DFT results

Task: estimate the DFT (PBEsol) result for In8As7Sb (R3).
Answer: mean atomic volume 26.1 Å³ per atom

Task: estimate the MACE-MPA-0 (machine-learned potential) result for ClCsGeO6 (P312, no. 149).
Answer: mean atomic volume 16.0 Å³ per atom

Q: What does PET-OMat-S (machine-learned potential) give for Sc8SnPb3N2 (Amm2)?
A: The mean atomic volume is 21.1 Å³ per atom.

Q: What does r2SCAN meta-GGA give for MoN (Pm-3m, no. 221)?
A: The mean atomic volume is 11.5 Å³ per atom.
When MoN (P63mc) is measured, the volume is 10.01 Å³/atom (diffraction).